First-principles data

compound  space group  theory  remark  volume [Å³ per atom]  experiment
rock-salt MnO  Fm-3m  MACE-MPA-0 (machine-learned potential)  not the ground state  11.7  volume = 10.96 Å³/atom (diffraction)